Calculated properties

| Compound | Space group | System | Theory | Result | expt. |
|---|---|---|---|---|---|
| Mn6NiGaSn | P3m1 | - | DFT (r2SCAN) | heat of formation -0.12 eV per atom | - |
| NaMn2FeO4 | I-42m, No. 121 | - | DFT (r2SCAN) | magnetic moment 0.62 μB/atom | - |
| BaFe2O4 | P6322, No. 182 | - | DFT (r2SCAN) | density 4.63 g/cm^3; crystal binding energy relative to isolated atoms 5.40 eV per atom | BaFe2O4 (hexagonal, P63/mmc): density 4.78 g/cm³ (298 K, X-ray) |
| LaCo2As2 | I4/mmm, No. 139 | - | DFT (r2SCAN) | density 7.82 g/cm^3; E_hull (compound itself excluded from the hull) 59 meV per atom; crystal binding energy relative to isolated atoms 4.58 eV per atom; N(E_F) 0.52 per eV per atom | - |
| RbCoO2 | I-42d, No. 122 | - | DFT (r2SCAN) | magnetic moment 0.00 μB/atom | - |
| KFeS2 | C2/c | - | DFT (r2SCAN) | average volume per atom 25.0 Å^3/atom | volume 24.80 Å³/atom (diffraction) |
| Ruddlesden-Popper Ba2ZrO4 | I4/mmm, No. 139 | - | hybrid DFT (HSE06) | theoretical minimum direct band gap 4.79 eV | - |
| CsCl-type TiFe | - | partner: sapphire(0001) | DFT (r2SCAN) | W_ad on α-Al2O3(0001) (r2SCAN) 2.65 J/m^2 | - |